First-principles data

Calculations on Na5Li3O4 (P-43m) with DFT-PBEsol yield a highest zone-centre vibration of the computed cell of 440.1 cm⁻¹. When Ti2N (P42/mnm) is measured, the volume is 12.37 Å³/atom (diffraction). With SevenNet-l3i5 (machine-learned potential), we obtain for anti-rutile Ti₂N a volume of 12.4 Å³/atom. When bulk TiO2 (brookite, Pbca) is measured, the band gap is 3.2 eV (direct). With DFT-PBEsol, we obtain for the (010) brookite TiO₂ surface (film thickness 13.8 Å) a calculated band gap of 2.31 eV. Calculations on the (100) ordered W₀.₅Mo₀.₅ surface (Cmmm) (film thickness 9.4 Å) with DFT-PBEsol yield a work function of 4.14 eV. With DFT (LDA), we obtain for the (001) Pd1 Pt1 S2 Se2 surface (P2₁/c) (film thickness 8.4 Å) a surface energy of 0.72 J/m2. Calculations on C3 Ge1 Si6 Sn2 (Cm) with DFT-r2SCAN yield a highest zone-centre vibration of the computed cell of 726.2 cm⁻¹ and an energy of mixing from Si2CSn and Si2CGe in the R3m structure of -4.223 meV/atom. With DFT (LDA), we obtain for a two-dimensional (2D) nanosheet of 1T-SnSSe (layer count 1) (remark: doubtful) an ionization energy of 6.55 eV. Calculations on the (11-20) ordered Mg₀.₂₅Zn₀.₇₅O surface (P3m1) (film thickness 8.2 Å) with r²SCAN+rVV10 yield an electron affinity of 3.86 eV. With DFT-PBE, we obtain for the (100) Bi1 Sb1 Se3 surface (Pnma) (film thickness 11.6 Å) a mean distance to the nearest neighbour of 2.718 Å, a distance between the film's outermost nuclei of 11.76 Å and a shortest distance between two atoms of 2.589 Å. With MACE-MPA-0 (machine-learned potential), we obtain for P substituting for Se (site 2 of 3) in ZrPt2Se6 (P-3m1) (1 in 24) (remark: doubtful: it includes the strain energy of another functional's geometry) a substitution energy of 0.56 eV. Calculations on a Cl dopant on a S site (site 1 of 3) in Ge1 S3 Se1 Sn1 (P1) (site fraction 1/18) with r²SCANh (remark: doubtful) yield a calculated widest gap near the Fermi level of 1.271 eV. Calculations on a (311)-oriented film of Au (t ≈ 12 Å, outermost Au atoms replaced with Al) with DFT-PBE yield a work function of 4.60 eV. Calculations on a neutral Sn-on-Ge antisite defect in ordered Sn₀.₁₂₅Ge₀.₁₂₅Si₀.₇₅ (P-42m) (32-atom cell, μi = μi(pure element)) with PET-OMat-S (machine-learned potential) yield a defect formation energy of 0.36 eV. Experimentally, GaAlO3 (alloy, R-3c) has a band gap of 6.45 eV (film, XPS energy-loss onset). Calculations on the (100) β-GaAlO₃ surface (film thickness 5.8 Å) with HSE06@PBE yield a calculated smallest direct gap of 4.923 eV. With DFT-PBEsol, we obtain for the (001) surface of RuCo₄ intermetallic (C2/m) (film thickness 15.8 Å) (remark: doubtful) a net moment of 1.12 μB/atom. With r²SCAN+D3(BJ)-ATM, we obtain for a neutral Ca vacancy in rock-salt CaTe (tellurium-rich, 32 atoms/cell) a defect formation energy of 2.27 eV. With PW91, we obtain for Y₂ScGaN₄ (yttrium scandium gallium nitride) (Cm) a calculated band gap of 0.74 eV. With DFT (LDA), we obtain for a two-dimensional (2D) nanosheet of HfNbS₄ (hafnium niobium sulfide) (P2/m) (thickness of 2 layers) (remark: doubtful) a density of states within about 0.2 eV of the Fermi level of 0.408 states/eV per atom. Calculations on a two-dimensional (2D) nanosheet of Ge1 S2 Se2 Ti1 with RPBE (remark: doubtful) yield a work function of 5.64 eV. Calculations on a (001)-oriented film of AgCu intermetallic (t ≈ 9 Å, outermost Ag atoms replaced with Ir) with DFT-PBEsol (remark: doubtful: the average over energy may be far from the value at the Fermi level itself, and can even change the other way) yield a density of states within about 0.2 eV of the Fermi level of 0.663 states/eV per atom. With DFT-PBEsol, we obtain for the (11-20) surface of YScAlN₃ (yttrium scandium aluminum nitride) (P3m1) (film thickness 8.0 Å) a mean distance to the nearest neighbour of 2.061 Å, a distance between the film's outermost nuclei of 6.869 Å and a shortest distance between two atoms of 1.869 Å. Calculations on the (110) ordered Hf₀.₅Zr₀.₅O₂ surface (I4₁/a) (film thickness 7.1 Å) with DFT-PBE yield a calculated band gap of 3.53 eV. With DFT (LDA), we obtain for L21 MnCo₂Sb a net moment of 1.49 μB/atom. With PBE+D3, we obtain for a neutral S vacancy in sulphohalite (Na₆S₂O₈FCl) (36-atom supercell) a net spin moment of the cell of 6 μB and a largest spin moment on one atom of 1.426 μB.